orthorhombic Ir₂TeS₃ (Pnma) / r2SCAN+rVV10 / atomic volume: 18.9 Å3/atom
rhombohedral NiHfO₃ (R-3) / r2SCAN+U / atomic volume: 11.3 Å3/atom
trigonal CaAg₂Te₂ (P-3m1) / HSEsol / atomic volume: 26.6 Å3/atom
SmInO3 (Pnma) / r²SCAN / atomic volume: 13.4 Å3/atom
trigonal MgWMoN₄H₂ (P3m1) / r2SCAN+rVV10 / atomic volume: 8.7 Å3/atom
rhombohedral Nd₃YSe₆ (R3) / r²SCAN / atomic volume: 31.1 Å3/atom
orthorhombic Ti₂Pt₃AuAl₁₄ (Amm2) / r²SCAN / atomic volume: 16.7 Å3/atom
hexagonal Ti₃SnN₂ (P6₃/mmc) / r²SCAN / atomic volume: 12.6 Å3/atom
tetragonal KTi₄AsO₂Te₂ (P4/mmm) / r²SCAN / atomic volume: 19.6 Å3/atom
cubic Ce₃Ga₅O₁₂ (Ia-3d) / r²SCAN / atomic volume: 12.5 Å3/atom
tetragonal RuRh₅Pd₄Al₈Ge₂ (I-4m2) / r²SCAN / atomic volume: 15.2 Å3/atom
monoclinic Cu₁₄Al₁₄TeS₂₇ (Pm), spin polarization neglected / r²SCAN / atomic volume: 18.6 Å3/atom
rhombohedral TlLuSe₂ (R-3m) / HSE06+D3 / atomic volume: 26.7 Å3/atom
orthorhombic BaRh₈Ga₆Bi₂ (Immm) / r²SCAN / atomic volume: 17.9 Å3/atom
LaCuSi (I41md) / r²SCAN / atomic volume: 21.4 Å3/atom; vs expt.: LaCuSi (P63/mmc): volume = 21.41 Å³/atom (diffraction)
orthorhombic LuNiGa₄ (Cmcm) / r²SCAN / atomic volume: 16.3 Å3/atom
trigonal Na₂Ti₁₅N₁₈ (P-31m) / r²SCAN / atomic volume: 10.4 Å3/atom
SrCaEr6Ir14Si14 (P4mm) / r²SCAN / atomic volume: 16.8 Å3/atom
monoclinic LuCuI₄ (Pc) / HSE06 / atomic volume: 42.4 Å3/atom
tetragonal Ba₂Gd₅Sb₃Te₄ (I4/mmm) / r²SCAN / atomic volume: 34.0 Å3/atom
rhombohedral Hf₃GeB₄ (R-3m) / r²SCAN / atomic volume: 12.1 Å3/atom
monoclinic Ca₂GaAl₃O₈ (Pm) / r²SCAN / atomic volume: 10.6 Å3/atom
orthorhombic Mn₂Fe₃GeSi₂ (Cmcm) / r²SCAN / atomic volume: 12.3 Å3/atom
triclinic Ba₂₃Sr₆NiO₃₀ (P1) / PBE0 / atomic volume: 20.2 Å3/atom